| crystal | space group | case | method | volume per atom [Å3/atom] | expt. |
|---|---|---|---|---|---|
| GaHf | P4/mmm, #123 | nonmagnetic calculation | r2SCAN | 18.1 | GaHf (Pbcm): volume 18.35 Å³/atom (diffraction) |
| Ge2Pd | Pnnm, #58 | - | r2SCAN | 17.6 | - |